* Ta₄CrC₅ (space group R3̄m, no. 166): WC total magnetic moment per atom 0.18 μ_B/atom
* CoPd2Ni3 (space group Amm2): LDA total magnetic moment per atom 0.73 μ_B/atom
* BaNi₂P₂O₈ (space group R3̄, no. 148), biaxially strained by +1% in the (101̄0) plane: PBEsol total magnetic moment per atom 0.00 μ_B/atom
* gamma′-Fe₄C, uniaxially strained by +3% along [111], zero transverse strain: PBE total magnetic moment per atom 1.67 μ_B/atom
* TiZrCrN₃ (space group P3m1, no. 156): AM05 total magnetic moment per atom 0.00 μ_B/atom
* Sr₃Mo₂CoO₉ (space group Cmcm, no. 63): PBE+U total magnetic moment per atom 0.00 μ_B/atom
* La₄Mn₃FeSi₄ (space group Pmm2, no. 25), biaxially strained by -3% in the (001) plane: WC total magnetic moment per atom 0.47 μ_B/atom
* HfTaTi2O8 (space group Pmmm), -1% biaxial strain in the (001) plane: r2SCAN total magnetic moment per atom 0.07 μ_B/atom
* MoFe (space group Cmme), +2% uniaxial strain along [100]: PBE total magnetic moment per atom 1.05 μ_B/atom
* VS2, sheet, -1.2% biaxial strain in its plane: r2SCAN (remark: doubtful) total magnetic moment per atom 0.22 μ_B/atom
* MnFeAlSb (space group P2₁, no. 4), -3% uniaxial deformation along [001]: PBE total magnetic moment per atom 0.81 μ_B/atom
* Y₄CoPt₆Ga₆ (space group Im3̄m, no. 229): PBE total magnetic moment per atom 0.00 μ_B/atom
* ScMn₂AlAs (space group I4mm, no. 107): PBEsol total magnetic moment per atom 0.80 μ_B/atom
* Zr₂FeB₂ (space group P4/mbm, no. 127), sheared by +2.4% between the [001] and [100] axes: WC total magnetic moment per atom 0.05 μ_B/atom
* PdCrO2 (space group R-3m): r2SCAN (remark: not the ground state) total magnetic moment per atom 0.73 μ_B/atom
* K2NiF4 (space group I4/mmm), +1.5% shear strain between [100] and [001]: PBE total magnetic moment per atom 0.00 μ_B/atom
* CoNi₃ (space group R3̄m, no. 166), -1.5% uniaxial deformation along [0001]: r2SCAN total magnetic moment per atom 0.98 μ_B/atom [lab value: unstrained CoNi3 (alloy, Fm-3m): saturation moment per atom = 0.9625 μB (magnetic induction)]
* ordered MnS₀.₅Se₀.₅ (space group P3m1, no. 156): PBEsol (remark: not the ground state) total magnetic moment per atom 2.45 μ_B/atom
* MnFe₂Pd₄Ni₅ (space group Pmm2, no. 25), biaxially strained by +1.2% in the (100) plane: r2SCAN total magnetic moment per atom 1.25 μ_B/atom
* Fe2O3 (space group R-3c), -1% biaxial strain in the (0001) plane: revPBE total magnetic moment per atom 0.40 μ_B/atom [lab value: unstrained Fe2O3 (α (hematite), R-3c): saturation moment per atom = 0.002 μB (in a saturating field, along perpendicular to [111], weak ferromagnetic moment of canted antiferromagnet)]
* CaMgMn₂Bi₄ (space group Pmm2, no. 25), under 2 GPa pressure: PBEsol total magnetic moment per atom 0.00 μ_B/atom
* CrVTe₄ (space group P6̄m2, no. 187): LDA total magnetic moment per atom 0.13 μ_B/atom
* CdCl2-type NiCl₂, under 3 GPa pressure: PBE+D3(BJ) total magnetic moment per atom 0.67 μ_B/atom
* AlCoPtNi (space group Pmmm, no. 47), +1% uniaxial deformation along [001]: LDA total magnetic moment per atom 0.40 μ_B/atom